Calculated properties

Compound & Symmetry & System & Functional & Remark & Average volume per atom [Å^3/atom] & experimental value \\
\hline
titanium cobalt silicide TiCoSi & P-62m, hexagonal & -1.5% biaxial strain in the (0001) plane & PET-OMat-S (machine-learned potential) & - & 13 & - \\
LaYCO & R3m & - & PBE & - & 17 & - \\
InSn intermetallic & P6$_{3}$/mmc, hexagonal & - & MACE-MPA-0 (machine-learned potential) & doubtful: it relaxed to a cell whose proportions differ from the given one's by over 8% & 30 & - \\
MgSiSb$_{2}$O$_{8}$ & Amm2, orthorhombic & - & MACE-MPA-0+D3(BJ) (machine-learned potential) & - & 13 & - \\
CsCl-type MgSc & - & - & LDA & - & 22 & - \\
vanadium platinum selenide VPt$_{2}$Se$_{6}$ & C2/m, monoclinic & -3% biaxial strain in the (001) plane & PBE+D3(BJ) & - & 20 & - \\
MnP-type nickel monosilicide & Pnma, orthorhombic & -1% uniaxial strain along [010] & PET-MAD-S 1.6 (machine-learned potential) & - & 12 & unstrained NiSi (Pnma): volume = 12.10 Å³/atom (diffraction) \\
zinc-blende gallium arsenide & F-43m, cubic & +2% uniaxial strain along [110] & bond-order (force field) & - & 23 & unstrained GaAs (F-43m): volume = 22.59 Å³/atom (diffraction) \\
strontium manganese cobalt oxide Sr$_{2}$MnCoO$_{6}$ & Fm-3m, cubic & - & PBE & - & 11 & - \\
cubic indium phosphide & F-43m, cubic & - & AM05 & - & 26 & volume = 25.41 Å³/atom (diffraction) \\
gallium indium nitride Ga$_{2}$InN$_{3}$ & Immm, orthorhombic & - & PBE & - & 11 & - \\
ordered Ga$_{0.25}$Al$_{0.75}$P$_{0.25}$Sb$_{0.5}$As$_{0.25}$ & Pm, monoclinic & - & PET-OMat-S (machine-learned potential) & - & 26 & - \\